Experimentally, RbZn4As3 (P4/mmm) has a band gap of 0.58 eV (polycrystal, Arrhenius fit of intrinsic resistivity above 595 K). Calculations on tetragonal RbZn4As3 (P4/mmm) with HSE06 yield a theoretical band gap Eg of 0.7 eV.